Simulation summary

V2Ti7Li2O19 in No. 12 by PBE+U -> lattice parameter a 12.28 angstrom, length of lattice vector b 3.814 angstrom, lattice parameter c 15.73 angstrom, interaxial angle β in the conventional cell 104.4 deg
Zr9W3MoCo in P63/mmc by PBE -> lattice parameter a 8.803 angstrom, lattice parameter c 8.457 angstrom
Al2Ga in No. 164, +2.4% isotropic strain within the (0001) plane by PBEsol -> lattice parameter a 2.933 angstrom
TaSbO5 in No. 107 by PBEsol -> lattice parameter a 5.283 angstrom, lattice parameter c 9.235 angstrom, calculated density 4.930 g/cm^3, ⟨dNN⟩ 1.894 angstrom, shortest O–X distance (X in the first shell) 1.856 angstrom, maximum distance from O to its first-shell neighbors 1.922 angstrom
NiCoCa3O6 in No. 167 by PBE+U -> lattice parameter a 9.117 angstrom, lattice parameter c 10.56 angstrom
In2Li3 in No. 166 by PBE -> lattice parameter a 4.756 angstrom, lattice parameter c 14.63 angstrom, calculated density 4.352 g/cm^3, ⟨dNN⟩ 2.852 angstrom; vs experimental value: a = 4.74, c = 14.7 Å (single crystal, single-crystal X-ray diffraction)
ordered Sn0.1Ge0.9 in No. 44 by PBEsol -> lattice parameter a 4.081 angstrom, length of lattice vector b 20.41 angstrom, lattice parameter c 5.770 angstrom, calculated density 5.338 g/cm^3, ⟨dNN⟩ 2.477 angstrom, shortest Ge–X distance (X in the first shell) 2.462 angstrom
L1₁-ordered CuPt, -1% isotropic strain within the (0001) plane by PBE -> lattice parameter a 2.708 angstrom, lattice parameter c 13.11 angstrom, calculated density 15.47 g/cm^3, ⟨dNN⟩ 2.686 angstrom, shortest Pt–X distance (X in the first shell) 2.686 angstrom, maximum distance from Pt to its first-shell neighbors 2.708 angstrom; vs experimental value: unstrained CuPt (hongshiite, R-3m): density 15.63 g/cm³; unstrained CuPt (L1_1 (rhombohedral, ordered), R-3m): a = 2.7, c = 12.9 Å
Al2GaInN4 in No. 111 by PBEsol -> lattice parameter a 4.562 angstrom, lattice parameter c 4.546 angstrom, calculated density 5.170 g/cm^3, ⟨dNN⟩ 1.945 angstrom, shortest Al–X distance (X in the first shell) 1.913 angstrom, maximum distance from Al to its first-shell neighbors 1.913 angstrom
ordered Mg0.5Zn0.5O in No. 8, +2% isotropic strain within the (100) plane by r2SCAN -> lattice parameter a 20.89 angstrom, length of lattice vector b 3.330 angstrom, lattice parameter c 5.726 angstrom, calculated density 4.218 g/cm^3, ⟨dNN⟩ 1.979 angstrom, shortest Zn–X distance (X in the first shell) 1.976 angstrom
CoMnSi2O6 in No. 15 by PBE+U -> lattice parameter a 10.30 angstrom, length of lattice vector b 9.180 angstrom, lattice parameter c 5.435 angstrom, interaxial angle β in the conventional cell 112.2 deg
Fe2NaCs3F8 in No. 5 by PBE+U -> lattice parameter a 11.33 angstrom, length of lattice vector b 6.195 angstrom, lattice parameter c 7.651 angstrom, interaxial angle β in the conventional cell 92.40 deg
CaB2VO6 in No. 2 by PBE+U -> lattice parameter a 4.794 angstrom, length of lattice vector b 4.811 angstrom, lattice parameter c 5.946 angstrom
yttrium orthoaluminate in No. 148, under 4.5 GPa pressure by PBEsol -> lattice parameter a 5.169 angstrom, lattice parameter c 14.16 angstrom, calculated density 4.982 g/cm^3, ⟨dNN⟩ 1.951 angstrom, average nearest-neighbor distance at the 3-coordinate Y site 2.154 angstrom; vs experimental value: YAlO3 (perovskite, Pnma) at ambient pressure: density 5.35 g/cm³ (from unit-cell volume)
Mg2Co3Fe3C2 in No. 99, -0.5% [110] uniaxial strain by PBEsol -> lattice parameter a 3.746 angstrom, lattice parameter c 7.518 angstrom, calculated density 6.562 g/cm^3, ⟨dNN⟩ 2.022 angstrom, shortest Co–X distance (X in the first shell) 1.871 angstrom, maximum distance from Co to its first-shell neighbors 1.884 angstrom
Al3Cu4Ag3 in No. 156, +4.5% isotropic strain within the (0001) plane by r2SCAN -> lattice parameter a 2.927 angstrom, lattice parameter c 20.39 angstrom, calculated density 7.228 g/cm^3, ⟨dNN⟩ 2.600 angstrom, shortest Ag–X distance (X in the first shell) 2.715 angstrom, maximum distance from Ag to its first-shell neighbors 2.927 angstrom
AgSb2Au in No. 65 by LDA -> lattice parameter a 3.072 angstrom, length of lattice vector b 5.649 angstrom, lattice parameter c 9.927 angstrom, calculated density 10.57 g/cm^3, ⟨dNN⟩ 2.909 angstrom, shortest Sb–X distance (X in the first shell) 2.900 angstrom
Hf3Co3Ni in R-3 by PBE -> lattice parameter a 11.67 angstrom, lattice parameter c 5.281 angstrom
GeAsSe, freestanding sheet, +1% in-plane uniaxial strain perpendicular to the shortest lattice vector by PBE -> lattice parameter a 5.090 angstrom, length of lattice vector b 10.47 angstrom, ⟨dNN⟩ 2.425 angstrom, thickness excluding van der Waals radii 3.434 angstrom, shortest Ge–X distance (X in the first shell) 2.389 angstrom, maximum distance from Ge to its first-shell neighbors 2.509 angstrom
Mn2InAgO6 in No. 15 by PBE+U -> lattice parameter a 11.98 angstrom, length of lattice vector b 6.759 angstrom, lattice parameter c 6.431 angstrom, interaxial angle β in the conventional cell 105.4 deg
Zr3HfCN3 in No. 160, +2.4% isotropic strain within the (0001) plane by PBE -> lattice parameter a 3.338 angstrom, lattice parameter c 31.47 angstrom, calculated density 8.304 g/cm^3, ⟨dNN⟩ 2.309 angstrom, shortest N–X distance (X in the first shell) 2.289 angstrom, maximum distance from N to its first-shell neighbors 2.392 angstrom
ordered Ga0.25Sc0.75N in No. 123 by PBE -> lattice parameter a 3.169 angstrom, lattice parameter c 8.911 angstrom, calculated density 4.837 g/cm^3, ⟨dNN⟩ 2.193 angstrom
SnCu4SiO8 in No. 82 by PBEsol -> lattice parameter a 7.054 angstrom, lattice parameter c 6.803 angstrom, calculated density 5.190 g/cm^3, ⟨dNN⟩ 1.829 angstrom
Ga2NiLa in No. 65, under 3 GPa pressure by PBEsol -> lattice parameter a 4.160 angstrom, length of lattice vector b 17.30 angstrom, lattice parameter c 4.133 angstrom, calculated density 7.527 g/cm^3, ⟨dNN⟩ 2.582 angstrom, shortest La–X distance (X in the first shell) 3.162 angstrom
ordered Zr0.5Ti0.5O2 in No. 119, +1.5% [001] uniaxial strain by PBE -> lattice parameter a 3.900 angstrom, lattice parameter c 10.42 angstrom, calculated density 4.256 g/cm^3, ⟨dNN⟩ 2.003 angstrom, shortest Ti–X distance (X in the first shell) 1.991 angstrom, maximum distance from Ti to its first-shell neighbors 2.000 angstrom; vs experimental value: unstrained Zr0.5Ti0.5O2 (orthorhombic, Pbcn): density 5.15 g/cm³ (theoretical density from unit cell)
Nb2LiNaO6 in No. 146 by PBEsol -> lattice parameter a 5.335 angstrom, lattice parameter c 13.80 angstrom, calculated density 4.565 g/cm^3, ⟨dNN⟩ 1.957 angstrom, shortest O–X distance (X in the first shell) 1.884 angstrom, maximum distance from O to its first-shell neighbors 2.294 angstrom
W4GeSi7 in Pm, -0.8% biaxial strain in the (001) plane by PBE -> lattice parameter a 4.537 angstrom, length of lattice vector b 4.553 angstrom, lattice parameter c 7.966 angstrom, calculated density 10.13 g/cm^3, ⟨dNN⟩ 2.602 angstrom, shortest Ge–X distance (X in the first shell) 2.635 angstrom
wurtzite silicon carbide, +1.2% [1-100] uniaxial strain by PBEsol -> lattice parameter a 3.103 angstrom, lattice parameter c 5.045 angstrom, calculated density 3.187 g/cm^3, ⟨dNN⟩ 1.888 angstrom, shortest C–X distance (X in the first shell) 1.888 angstrom, maximum distance from C to its first-shell neighbors 1.899 angstrom; vs experimental value: unstrained SiC (2H wurtzite, P63mc): density 3.2 g/cm³ (single crystal, X-ray density, X-ray diffraction); unstrained SiC (α, wurtzite, P63mc): a = 3.081, c = 5.039 Å
ZrHfBa2P4 in No. 99, +2% isotropic strain within the (001) plane by PBEsol -> lattice parameter a 4.959 angstrom, lattice parameter c 9.223 angstrom, calculated density 4.893 g/cm^3, ⟨dNN⟩ 2.624 angstrom, shortest Zr–X distance (X in the first shell) 2.398 angstrom, maximum distance from Zr to its first-shell neighbors 2.597 angstrom
InAg in No. 187, +1% isotropic strain within the (11-20) plane by PBEsol -> lattice parameter a 3.199 angstrom, lattice parameter c 4.567 angstrom, calculated density 9.277 g/cm^3, ⟨dNN⟩ 2.924 angstrom, shortest Ag–X distance (X in the first shell) 2.924 angstrom, maximum distance from Ag to its first-shell neighbors 3.199 angstrom
PZT 50/50 in No. 38, +1% [100] uniaxial strain by LDA -> lattice parameter a 4.026 angstrom, length of lattice vector b 7.933 angstrom, lattice parameter c 8.206 angstrom, calculated density 8.231 g/cm^3, ⟨dNN⟩ 2.028 angstrom, shortest Zr–X distance (X in the first shell) 1.972 angstrom
In3Mg2As3 in No. 99 by PBEsol -> lattice parameter a 4.367 angstrom, lattice parameter c 9.015 angstrom, calculated density 5.966 g/cm^3, ⟨dNN⟩ 2.935 angstrom